Computed values

With r2SCAN+rVV10, we obtain for monoclinic rubidium tetrachlorochromate(II) (P21/c) a ΔE_f of -1.94 eV/atom.

With r2SCAN, we obtain for tetragonal KNaWO2F4 (P4/nmm) a volume per atom of 16.4 A^3/atom.

Calculations on monoclinic CeOs5B3 (Pm) with r2SCAN yield a ΔE_f of -0.14 eV/atom.

With r2SCAN, we obtain for rhombohedral Ca4PtO6 (R-3c) a ΔE_f of -2.58 eV/atom.

Calculations on cubic CsBaBiPoO6 (F-43m) with HSE06 yield a volume per atom of 16.5 A^3/atom.

Calculations on trigonal MgZr2I6 (P-3m1) with HSE06 yield a calculated VBM–CBM gap of 1.10 eV.

With r2SCAN, we obtain for triclinic NaLuMnSc2F12 (P1) a volume per atom of 11.2 A^3/atom.

With r2SCAN+rVV10, we obtain for TlBe2(BO3)F2 (R32) a volume per atom of 12.1 A^3/atom. In the lab, TlBe2(BO3)F2 (R32) shows a volume of 12.60 Å³/atom (293 K, diffraction).

Calculations on monoclinic Rb2AuF4 (C2/c) with r2SCAN yield a maximum magnetic moment on an individual atom of 0.56 μ_B, a magnetic polarization J of 0.08 T and an energy change from FM to the most stable non-FM ordering of 0.0 meV per magnetic atom.

Calculations on tetragonal KAlSiS4 (P422) with r2SCAN yield a calculated smallest direct gap of 3.95 eV.

Calculations on triclinic SrAcVTcO6 (P-1) with r2SCAN yield a calculated smallest direct gap of 0.32 eV.

Calculations on cubic TlBiF6 (Fm-3m) with r2SCAN yield a net spin moment of 0.00 μB/atom.

With PBE, we obtain for cubic lithium zinc antimonide (F-43m) a density ρ of 5.14 g cm⁻³ and an E_coh per atom of 2.18 eV/atom. Experiment gives LiZnSb (GaGeLi type, P63mc) a density of 5.222 g/cm³.

With r2SCAN, we obtain for trigonal LiLaS2 (P3m1) a density ρ of 3.40 g cm⁻³, an energy above the convex hull of competing phases of 69 meV atom⁻¹ and an E_coh per atom of 4.93 eV/atom.

With r2SCAN+U, we obtain for monoclinic NiCoF6 (P21/c) a ΔE_f of -1.98 eV/atom.

Calculations on tetragonal LuTh2SbO4 (P4/mmm) with r2SCAN yield a ΔE_f of -3.40 eV/atom.

Calculations on CaMnF3 (Pm-3m) with r2SCAN+U yield a volume per atom of 17.2 A^3/atom.

With r2SCAN+rVV10, we obtain for cubic perovskite cesium lead bromide a density ρ of 4.73 g cm⁻³, an energy above the convex hull of competing phases of 36 meV atom⁻¹ and an E_coh per atom of 3.12 eV/atom. Experiment gives CsPbBr3 (orthorhombic, Pnma) a density of 4.86 g/cm³.

With HSEsol, we obtain for monoclinic WI2Cl4 (C2/m) a calculated smallest direct gap of 1.13 eV and a density ρ of 4.30 g cm⁻³.

With r2SCAN, we obtain for hexagonal manganese selenide (P6422) a net spin moment of 0.00 μB/atom.

Calculations on cubic Nd3Zn3Ge4 (I-43d) with r2SCAN+rVV10 yield a G of 32 GPa and a Young's modulus of 84 GPa.

With PBEsol, we obtain for orthorhombic Sc6FeCo (Amm2) a ΔE_f of -0.16 eV/atom.

With PBEsol, we obtain for hexagonal Y6FeTe2 (P-62m) a ΔE_f of -0.67 eV/atom.

With PBEsol, we obtain for U2RhC2 (I4/mmm) a PBEsol E_g of the non-f bands at the Hubbard-I valence of 0.0 eV.

With HSE06, we obtain for cubic perovskite RbMgF3 (Pm-3m) a calculated smallest direct gap of 9.60 eV, a density ρ of 4.07 g cm⁻³ and an energy above the convex hull of competing phases of -19 meV atom⁻¹.

Calculations on tetragonal Pd5InSe (P4/mmm) with r2SCAN yield a calculated VBM–CBM gap of 0.00 eV.

Calculations on tetragonal LiRaSF (P4/nmm) with HSE06 yield a net spin moment of 0.00 μB/atom.

Calculations on orthorhombic Ba2PdH4 (Pnma) with r2SCANh yield a ΔE_f of -0.67 eV/atom.

With r2SCAN, we obtain for triclinic Li4CaZnFe4O10 (P1) a density ρ of 3.71 g cm⁻³, an energy above the convex hull of competing phases of 20 meV atom⁻¹ and an E_coh per atom of 4.84 eV/atom.

With r2SCAN+U+rVV10, we obtain for orthorhombic Mn2FeCl6 (Pbcn) a volume per atom of 21.4 A^3/atom.

Calculations on Gd2ScB6 (P6/mmm) with PBE yield a density ρ of 6.76 g cm⁻³, an E_coh per atom of 6.03 eV/atom and a density of states at the Fermi energy of 0.41 per eV per atom.

Calculations on cubic CsKCa2F6 (Fm-3m) (no spin) with r2SCAN yield a density ρ of 3.40 g cm⁻³ and an E_coh per atom of 4.81 eV/atom.